r2SCAN gives alpha-silver antimony disulfide in C2/c (+0.75% uniaxial strain along [001]) a cell volume per atom of 24 Å3/atom. In the lab, unstrained AgSbS2 (C2/c) shows a volume of 23.17 Å³/atom (diffraction).

GFN1-xTB (tight binding) gives CuAu-ordered Ga2PAs a cell volume per atom of 23 Å3/atom.

PBEsol predicts that Ag5In3Sb4 in Pmm2 has a cell volume per atom of 23 Å3/atom.

SevenNet-0 (machine-learned potential) predicts that Ga3AlP4 in Cm (+1% biaxial strain in the (010) plane) has a cell volume per atom of 21 Å3/atom.

r2SCAN predicts that LiWO3 in Pm-3m has a cell volume per atom of 12 Å3/atom.

PBEsol gives AuGa3 in Amm2 a cell volume per atom of 18 Å3/atom.

r2SCAN gives NbRh3 in Pm-3m a cell volume per atom of 14 Å3/atom. In experiments on it, the volume is 14.43 Å³/atom (diffraction).

Stillinger-Weber (force field) gives HgCd2S2Se in P3m1 (-0.8% biaxial strain in the (0001) plane) a cell volume per atom of 26 Å3/atom.

PBE+D3(BJ) predicts that 3R-MoS2 in R3m has a cell volume per atom of 17 Å3/atom. In experiments on it, the volume is 17.61 Å³/atom (diffraction).

LDA gives Ag2Hf2O5 in P4/mmm a cell volume per atom of 14 Å3/atom.

CHGNet 0.3.0 (machine-learned potential) gives strontium hafnium oxide in Imma a cell volume per atom of 14 Å3/atom.

PW91 predicts that RbTlO2 in R-3m has a cell volume per atom of 18 Å3/atom.

rev-vdW-DF2 gives WMo3Se8 in Pm a cell volume per atom of 21 Å3/atom.

SevenNet-0 (machine-learned potential) gives LaBiAl2O6 in I-42m (-1.5% uniaxial strain along [001]) a cell volume per atom of 11 Å3/atom.

GFN1-xTB (tight binding) predicts that WMoSe4 in P-3m1 has a cell volume per atom of 19 Å3/atom.

rev-vdW-DF2 predicts that TaSi4C3Ge2 in P3m1 has a cell volume per atom of 14 Å3/atom.

PBE predicts that ZrTaCN in P3m1 (-1% biaxial strain in the (0001) plane) has a cell volume per atom of 12 Å3/atom.

PBEsol gives scandium orthoniobate in P-4m2 a cell volume per atom of 10 Å3/atom.

PET-OMat-S (machine-learned potential) gives ScBi2BO6 in R3 a cell volume per atom of 14 Å3/atom.

PET-MAD-S 1.6 (machine-learned potential) gives K2HF in P4/mmm a cell volume per atom of 20 Å3/atom.

MACE-MPA-0+D3(BJ) (machine-learned potential) predicts that Ba2YGaS5 in Cmc2_1 has a cell volume per atom of 26 Å3/atom.

PBEsol predicts that Ag4Pd in Ccce has a cell volume per atom of 18 Å3/atom.

PBE predicts that TiNiSi in F-43m has a cell volume per atom of 14 Å3/atom. Experimentally, TiNiSi (Pnma) has a volume of 13.19 Å³/atom (diffraction).

PBEsol predicts that cubic niobium-three-tin has a cell volume per atom of 18 Å3/atom. Measurements on Nb3Sn (Pm-3n) find a volume of 18.33 Å³/atom (diffraction).